Simulation summary

At the r2SCAN level, MnRe2V [Fm-3m] shows a mass per unit volume of 14.48 g/cm³, a formation energy with respect to competing phases of 92 meV per atom, an E_coh per atom of 5.89 eV/atom and a DOS(EF) of 0.61 per eV per atom. At the r2SCAN level, the (010) surface plane of PdCo [Cmcm] shows a surface energy of 1.64 J/m². According to r2SCAN+rVV10, Ac2O2Se [P63/mmc] has a formation energy from the elements of -3.38 eV/atom. According to r2SCAN+U+rVV10, Fe3SI4 [P1] has a shear modulus of 6 GPa and a Young's modulus of 16 GPa. At the r2SCAN+DMFT on the frontier bands at 600 K level, Ca4V3O7 [R-3] (bands: r2scan, kelvin: 600) shows an instantaneous m_loc along one axis (DMFT, frontier bands) of 2.98 μ_B. At the r2SCAN+rVV10 level, VAuSe3 [Cmcm] shows a mass per unit volume of 8.24 g/cm³, a formation energy with respect to competing phases of 149 meV per atom, an E_coh per atom of 3.77 eV/atom and a DOS(EF) of 0.10 per eV per atom. According to r2SCAN, HfGaN2 [P2/m] has a mass per unit volume of 7.54 g/cm³, a formation energy with respect to competing phases of 380 meV per atom and an E_coh per atom of 5.63 eV/atom. At the r2SCAN+rVV10 level, Mo2PN4 [Fd-3m] shows a mass per unit volume of 6.77 g/cm³, an E_coh per atom of 5.57 eV/atom and a DOS(EF) of 0.362 per eV per atom. According to r2SCAN, Ti2NiGe2 [I-42d] has a calculated bandgap of 0.00 eV. According to AMSET (on r2SCAN's bands), ordered Cd0.2Zn0.8Te [I-4] has an electron mobility μn in the solar cell of 665.1 cm²/(V s) and a μp in the cell of 75.0 cm²/(V s). At the r2SCAN+U level, monoclinic titanium monoxide [C2/m] shows a formation energy from the elements of -2.60 eV/atom. In experiments on TiO (C2/m), the formation enthalpy is -2.812 eV/atom (298 K, Kubaschewski thermochemical tables). At the r2SCAN level, NiBe4O5 [Pmn21] shows an incompressibility of 219 GPa. According to HSE06 with spin-orbit coupling, Sn2Ag2Te3 [P21/c] has a decrease in the HSE06 bandgap on including SOC of 0.00 eV and an energy gap Eg from HSE06 neglecting spin-orbit interaction of 0.00 eV. At the r2SCAN+rVV10 level, BiNi2Mn [P63/mmc] shows a total magnetic moment per atom of 1.17 μB per atom. According to r2SCAN, Ti2SiN4 [Imma] has a calculated bandgap of 0.20 eV. According to r2SCAN, Li2Fe3ScTe6 [P-31m] has an incompressibility of 51 GPa. At the r2SCAN level, SrGePN3 [P21/c] shows a mean atomic volume of 14.0 Å³ per atom. According to r2SCAN, ZnHf2Si4 [Cmcm] has a formation energy from the elements of -0.45 eV/atom. At the r2SCAN+rVV10 level, AlCrO4F [Pnma] shows a mean atomic volume of 11.9 Å³ per atom. At the r2SCAN level, Sc4BN5 [P21/c] shows a mass per unit volume of 4.01 g/cm³, a formation energy with respect to competing phases of 65 meV per atom and an E_coh per atom of 6.58 eV/atom. At the r2SCAN+rVV10 level, GeSe3 [C2221] shows a total magnetic moment per atom of 0.00 μB per atom. At the HSE06 level, IrNi2O5 [P-1] shows a calculated smallest direct band-gap energy Eg,dir of 0.82 eV and a mass per unit volume of 8.26 g/cm³. At the r2SCAN level, Ga2Ge7 [P-3m1] shows a mean atomic volume of 22.1 Å³ per atom. At the r2SCAN level, the (0001) surface plane of Ir2YBa4NaO12 [R-3m] shows a surface energy of 0.82 J/m². According to PBEsol, Zr3V2CrAs3 [I4/mmm] has a formation energy from the elements of -0.85 eV/atom. At the G0W0@HSE06 level, Zr3NS4O17F5 [P1] (start: HSE06) shows a min. Eg^dir (G0W0, HSE06 start) of 5.67 eV and a G0W0 offset of the lowest direct gap above the band gap (HSE06 starting point) of 0.01 eV. According to r2SCAN+U, calcium manganite (CaMnO3) [Pnma] has an incompressibility of 194 GPa. In experiments on it, the bulk modulus is 195 GPa (orthorhombic perovskite, 300 K, synchrotron powder XRD in diamond anvil cell). According to the RPA on formation and cohesion (on r2SCAN's orbitals), ZrAl6Sr7O18 [R-3] (remark: from hcp Zr) has a ΔEf^RPA of -3.33 eV/atom. According to r2SCAN+rVV10, GaLa3P4 [P2/m] has a mass per unit volume of 4.85 g/cm³, a formation energy with respect to competing phases of 134 meV per atom and an E_coh per atom of 5.10 eV/atom. At the a learned potential, on a structure that the potential relaxed and DFT didn't level, AlBiTe3 [Cm] shows a V_MLIP (MLIP-relaxed geometry, not DFT-relaxed) of 33.54 Å³ per atom, a MLIP formation energy (MLIP-relaxed structure, no DFT relaxation) of -0.314 eV/atom and a machine-learned force field energy above the hull of competing phases (MLFF-optimised geometry, not optimised by DFT) of 67 meV per atom. At the r2SCAN level, Zn3Ti2Si [Cmmm] shows a formation energy from the elements of -0.33 eV/atom. According to r2SCAN, CsSbO2 [C2/c] has a mass per unit volume of 4.94 g/cm³, a formation energy with respect to competing phases of -37 meV per atom and an E_coh per atom of 3.86 eV/atom.